Simulation summary

Compound & Space group & System & Method & Remark & top zone-centre optical mode [cm⁻¹] & experiment \\
\hline
Cr5Co & Cmmm & - & MEAM (force field) & without LO-TO splitting & 258 & - \\
La4CoBi2 & I4/mmm, tetragonal & - & DFT (PBEsol) & without LO-TO splitting & 138 & - \\
TiNb4 & C2/m, monoclinic & - & DFT (PBEsol) & without LO-TO splitting & 190 & - \\
CaLa2SiO6 & R-3, rhombohedral & - & MACE-MPA-0 (machine-learned potential) & without LO-TO splitting & 677 & - \\
TiMoPt4Ag2 & P-4m2 & - & EAM (force field) & without LO-TO splitting & 246 & - \\
V9W4 & R-3m & - & DFT (PBEsol) & without LO-TO splitting & 411 & - \\
WAu5 & Cmmm, orthorhombic & - & PET-OMat-S (machine-learned potential) & without LO-TO splitting & 140 & - \\
In2Ga3P4Sb & R3m, rhombohedral & - & BEEF-vdW & without LO-TO splitting & 345 & - \\
C8H8N2O2 & C2/c, monoclinic & under 3 GPa & rVV10 & without LO-TO splitting & 3155 & - \\
Ag3CuCl8 & R-3m, rhombohedral & - & PET-MAD-S 1.6 (machine-learned potential) & without LO-TO splitting & 279 & - \\
TiTaCo4Pt2 & Pmm2 & - & PET-OMat-S (machine-learned potential) & without LO-TO splitting & 254 & - \\
Ga3B4As4Sb3 & R3m & - & MACE-MPA-0 (machine-learned potential) & without LO-TO splitting & 497 & - \\
MnVSe3 & P2_1/m, monoclinic & - & rVV10 & without LO-TO splitting & 300 & - \\
PbTe & P6_3/mmc, hexagonal & - & r2SCAN meta-GGA & without LO-TO splitting & 101 & PbTe (rocksalt, Fm-3m): highest zone-centre phonon 31.46 cm⁻¹ (296 K, inelastic neutron scattering) \\
ZrTi2Ta6 & C2/m & - & DFT (PBEsol) & without LO-TO splitting & 196 & - \\
C34H26 & P-1, triclinic & - & r²SCAN+D3(BJ) & doubtful: the cell isn't fully relaxed; without LO-TO splitting & 3198 & - \\
Cr2P2O7 & P21/c & - & PET-OMat-S (machine-learned potential) & without LO-TO splitting & 1155 & - \\
Na2CrO4 & R-3, rhombohedral & - & r2SCAN meta-GGA & without LO-TO splitting & 972 & - \\
ScNi & Pm-3m & - & DFT (PBEsol) & without LO-TO splitting & 199 & - \\
Li7Au2 & P-31m, trigonal & - & SevenNet-l3i5 (machine-learned potential) & without LO-TO splitting & 349 & - \\
Sr5Ag & P4/mmm, tetragonal & - & DFT-LDA & without LO-TO splitting & 132 & - \\
Co3Zn4 & R-3m, rhombohedral & - & SevenNet-l3i5 (machine-learned potential) & without LO-TO splitting & 261 & - \\
MgHgCdSe3 & P3m1, trigonal & - & PET-OMAD-S (machine-learned potential) & without LO-TO splitting & 293 & - \\
Ba4Al6O12S & I-43m & - & MACE-MPA-0 (machine-learned potential) & without LO-TO splitting & 887 & - \\